Rb2KScH6 (Fm-3m) by DFT-HSE06 → theoretical VBM–CBM gap 4.4 eV
CrSb2 (Pnnm), (010) surface, 13.8 Å film by DFT-r2SCAN (remark: not the ground state) → theoretical VBM–CBM gap 0.0 eV; vs measured: bulk CrSb2 (Pnnm): band gap = 0.16 eV (300 to 550 K, thermal gap, resistivity versus temperature)
monoclinic lithium zirconium oxide by DFT-PBE → lattice parameter a 5.446 Å, unit-cell edge length b 9.077 Å, lattice parameter c 5.451 Å, density ρ 4.089 g cm⁻³, mean distance to the closest neighbouring atom 2.083 Å, interaxial angle β in the conventional cell 112.6 deg; vs measured: a = 5.427, b = 9.031, c = 5.423 Å (powder X-ray diffraction, on the paper's own axes), density = 4.15 g/cm³
ordered TiSe0.5S0.5 (Imm2), tellurium-for-selenium substitution (TeSe), 12.5% Te doping by DFT (LDA) → density of states within about 0.4 eV of the Fermi energy 0.359 states/eV per atom
alpha-cristobalite-like carbon dioxide (100), t_film = 6.0 Å by DFT-PBE → surface energy γ -0.9 J m⁻²
Li-Mg compound Li2Mg (Cmcm), (100) surface plane, t_film = 12.2 Å by PET-MAD-S 1.6 (machine-learned potential) → surface energy γ 0.6 J m⁻²
SiO2 (Pna21), (010) surface, 10.6 Å film by DFT-PBEsol → electron affinity (EA) 4.3 eV; vs measured: SiO2 (amorphous): electron affinity = 0.9 eV (298 K)
ordered AlP0.5As0.5 (11-20) (P3m1), t_film = 5.9 Å by vdW-DF-C09 → electron affinity (EA) 4.4 eV
magnesium thioaluminate (MgAl2S4) (R-3m) by PBE+D3(BJ) → electron band mass 0.47 m0
AlAsGa3In2P5 (P1) by DFT (LDA) → E_form -0.4 eV per atom
L10 iron platinum (110) (P4/mmm), t_film = 3.8 Å by DFT-PBEsol → density of states within about 0.2 eV of the Fermi energy 0.930 states/eV per atom, spin polarization near E_F -62.43 %, maximum site-projected spin moment 3.107 μ_B
HfZrSi2 (P21/m), (010) surface, 5.7 Å film by DFT-PBE → surface energy γ 1.8 J m⁻²
AsBGaSb (11-20) (R3m), t_film = 7.7 Å by WC (remark: doubtful: it includes the strain energy of another functional's geometry) → surface energy γ 0.8 J m⁻²
osmium diselenide (OsSe2) (Pa-3) by DFT-PBEsol (remark: doubtful) → density of states within about 0.4 eV of the Fermi energy 0.084 states/eV per atom
molybdenum iron cobalt boride Mo4FeCoB4 (P4/m), gallium-for-boron substitution (GaB), 12.5% Ga doping by DFT-PBE → density of states within about 0.4 eV of the Fermi energy 0.655 states/eV per atom, spin polarization near E_F -11.32 %, total magnetization of the cell 4.17 μ_B, maximum site-projected spin moment 1.937 μ_B
ordered TaW0.5Mo0.5S4 (Pmm2), neutral tantalum interstitial (Ta_i), cell size N_atoms = 24 by PBE+D3(BJ) → density of states within about 0.4 eV of the Fermi energy 0.229 states/eV per atom